First-principles data

- alpha-NaFeO2 [R-3m]: r2SCAN (remark: not the ground state) net spin moment 1.25 Bohr magnetons per atom; vs measured: saturation moment per atom 1.25 μB (in a saturating field, pulsed-field magnetization to 25 T)
- ε-gallium selenide, ultrathin sheet, 2 layers: PBE+D3(BJ) ionization potential 5.43 eV; vs measured: GaSe (P-6m2): ionisation energy 5.4 eV (ultraviolet photoemission in ultrahigh vacuum)
- Ge4SSe2Te [Pm], neutral S-on-Se antisite (site 1 of 2), 32-atom cell: PBE0@PBE computed largest eigenvalue gap in the neighborhood of the Fermi level 1.587 eV, computed E_LUMO − E_HOMO 1.587 eV
- Sb₄S₃Te₃ [P1, triclinic], Sb-site Pb (PbSb) (site 2 of 4), 1 in 12: PBEsol substitution energy -0.31 eV